Simulation summary

ordered Sn1.5Ge2.5C in Imm2; MACE-MPA-0 (machine-learned potential); bulk elastic modulus: 71 GPa
MnRhSb6 in C2/m; PET-OMat-S (machine-learned potential); bulk elastic modulus: 60 GPa
Mg3Cu5S7Se in P3m1; MACE-MPA-0 (machine-learned potential); bulk elastic modulus: 60 GPa
MgGeAs2 in Pna2_1; PET-OMat-S+D3(BJ) (machine-learned potential); bulk elastic modulus: 57 GPa
Ba2AlTaO6 in P4/mmm; SevenNet-0+D3(BJ) (machine-learned potential); bulk elastic modulus: 155 GPa
rock-salt ScN in Fm-3m; PBE; bulk elastic modulus: 199 GPa; vs expt.: bulk modulus 221 GPa (powder, synchrotron XRD in a diamond anvil cell to 53.9 GPa)
TiFeTe in F-43m; PBEsol; bulk elastic modulus: 163 GPa
ordered In0.5Sc0.5N in P3m1; SevenNet-l3i5 (machine-learned potential); bulk elastic modulus: 108 GPa
ZrCuPb2 in P4/nmm; PBEsol; bulk elastic modulus: 90 GPa
AlIn3PSb3 in R3m; r²SCAN; bulk elastic modulus: 52 GPa
CoTiSn in P6_3/mmc; PET-OMat-S (machine-learned potential); bulk elastic modulus: 130 GPa
CaF2-type PtAl2; PBE; bulk elastic modulus: 129 GPa